Task: estimate the N12 result for LuAsO4 (I41/amd).
Answer: volume 12.5 Å³/atom
When LuAsO4 (I41/amd) is measured, the volume is 12.53 Å³/atom (diffraction).